DFT results

MnBPO4(OH)2 (P3221) was studied in r2SCAN+U, where its band-gap shift per unit pressure equals 5.4 meV/GPa, its calculated band-gap deformation potential dE_g/d ln V equals -0.48 eV, its volume dependence of the magnetic moment, ∂ln m/∂ln V equals 0.04 and its bulk modulus equals 88.8 GPa.

Within r2SCAN, Ca₂CdTeO₆ (P2₁/c, monoclinic) is found to have a band-gap shift per unit pressure of 46.3 meV/GPa, a calculated band-gap deformation potential dE_g/d ln V of -6.15 eV, a calculated direct-gap volume deformation potential aV of -6.10 eV and a bulk modulus of 133 GPa.

Nb₃Sb(PO₄)₆ (R3, rhombohedral) was studied in r2SCAN, where its band-gap shift per unit pressure equals -10.9 meV/GPa, its calculated band-gap deformation potential dE_g/d ln V equals 0.57 eV, its calculated direct-gap volume deformation potential aV equals 0.57 eV and its bulk modulus equals 52.5 GPa.

MgRhF₅ (C2/c, monoclinic) was studied in r2SCAN, where its band-gap shift per unit pressure equals 20.9 meV/GPa, its calculated band-gap deformation potential dE_g/d ln V equals -0.34 eV, its calculated direct-gap volume deformation potential aV equals -0.34 eV and its bulk modulus equals 16.3 GPa.

Within r2SCAN+rVV10, MgAl₂H₈ (P-3m1, trigonal) is found to have a band-gap shift per unit pressure of 60.2 meV/GPa, a calculated band-gap deformation potential dE_g/d ln V of -1.06 eV, a calculated direct-gap volume deformation potential aV of -2.71 eV and a bulk modulus of 17.5 GPa.

Within r2SCAN+rVV10, HgCdSeS (R3m, rhombohedral) is found to have a band-gap shift per unit pressure of 28.1 meV/GPa, a calculated band-gap deformation potential dE_g/d ln V of -1.62 eV, a calculated direct-gap volume deformation potential aV of -1.62 eV and a bulk modulus of 57.7 GPa.

CaLaAgTeSe₂ (Cmcm, orthorhombic) was studied in r2SCAN+rVV10, where its band-gap shift per unit pressure equals 7.7 meV/GPa, its calculated band-gap deformation potential dE_g/d ln V equals -0.30 eV, its calculated direct-gap volume deformation potential aV equals -0.35 eV and its bulk modulus equals 39.0 GPa.

Within r2SCAN+rVV10, MnN₄H₈Cl₂ (C2/m, monoclinic) is found to have a band-gap shift per unit pressure of -73.4 meV/GPa, a calculated band-gap deformation potential dE_g/d ln V of 2.08 eV, a calculated direct-gap volume deformation potential aV of 2.11 eV, a volume dependence of the magnetic moment, ∂ln m/∂ln V of 0.02 and a bulk modulus of 28.3 GPa.

MgMnSe₂ (Pna2₁, orthorhombic) was studied in r2SCAN+rVV10, where its band-gap shift per unit pressure equals 57.7 meV/GPa, its calculated band-gap deformation potential dE_g/d ln V equals -3.04 eV, its calculated direct-gap volume deformation potential aV equals -3.28 eV, its volume dependence of the magnetic moment, ∂ln m/∂ln V equals 0.17 and its bulk modulus equals 52.7 GPa.

As measured, Zn2TiO4 (alloy, Fd-3m) has a bulk modulus of 162 GPa (synchrotron XRD in a diamond-anvil cell). Within r2SCAN, Zn2TiO4 (P4322) is found to have a band-gap shift per unit pressure of -1.4 meV/GPa, a calculated band-gap deformation potential dE_g/d ln V of 0.26 eV, a calculated direct-gap volume deformation potential aV of 0.29 eV and a bulk modulus of 179 GPa.

Within r2SCAN+rVV10, C₂₂H₃₄Cu₂I₂O₄S₄ (C2/m, monoclinic) is found to have a band-gap shift per unit pressure of 22.7 meV/GPa, a calculated band-gap deformation potential dE_g/d ln V of -0.31 eV, a calculated direct-gap volume deformation potential aV of -0.82 eV and a bulk modulus of 13.6 GPa.

Ge₄Te₉ (Pca2₁, orthorhombic) was studied in r2SCAN+rVV10, where its band-gap shift per unit pressure equals -66.0 meV/GPa, its calculated band-gap deformation potential dE_g/d ln V equals 0.82 eV, its calculated direct-gap volume deformation potential aV equals 0.82 eV and its bulk modulus equals 12.4 GPa.

Sn₃Sb₄ (P-43m, cubic) was studied in r2SCAN+rVV10, where its band-gap shift per unit pressure equals -91.0 meV/GPa, its calculated band-gap deformation potential dE_g/d ln V equals 3.15 eV, its calculated direct-gap volume deformation potential aV equals 2.30 eV and its bulk modulus equals 34.6 GPa.

Gd₂W₂O₇ (I4₁/a, tetragonal) was studied in r2SCAN+U, where its band-gap shift per unit pressure equals -11.1 meV/GPa, its calculated band-gap deformation potential dE_g/d ln V equals 2.21 eV, its calculated direct-gap volume deformation potential aV equals 1.53 eV, its volume dependence of the magnetic moment, ∂ln m/∂ln V equals 0.03 and its bulk modulus equals 199 GPa.

Within r2SCAN+rVV10, C6H6KNaO7 (P-1) is found to have a band-gap shift per unit pressure of -43.8 meV/GPa, a calculated band-gap deformation potential dE_g/d ln V of 0.93 eV, a calculated direct-gap volume deformation potential aV of 0.75 eV and a bulk modulus of 21.3 GPa.

Ba2ZnGeO (P21/m) was studied in r2SCAN+rVV10, where its band-gap shift per unit pressure equals -2.7 meV/GPa, its calculated band-gap deformation potential dE_g/d ln V equals 0.13 eV, its calculated direct-gap volume deformation potential aV equals 0.93 eV and its bulk modulus equals 47.1 GPa.